Task: estimate the DFT-HSE06 result for t-LaNbO4 (-3% uniaxial deformation along [001]).
Answer: calculated band gap 5.7 eV
In experiments on unstrained LaNbO4 (monoclinic fergusonite, C2/c), the band gap is 4.35 eV (powder, UV-vis diffuse reflectance).

Q: What does DD-PBE0 give for ordered Sn0.5Ge0.5O2 [P2/c]?
A: The calculated band gap is 4.1 eV.

Task: estimate the HSE12s result for Ni3FeAl4 [P4/mmm].
Answer: density of states within about 0.2 eV of the Fermi energy 0.264 states/eV per atom, shear modulus (VRH average) 108.4 GPa, aggregate Young's modulus Y (VRH) 270.3 GPa, C11 273.4 GPa, C12 153.1 GPa and C13 99.98 GPa

Task: estimate the OFR2 result for Rb2In2PbSn [P4mm] (remark: doubtful).
Answer: density of states within about 0.2 eV of the Fermi energy 0.199 states/eV per atom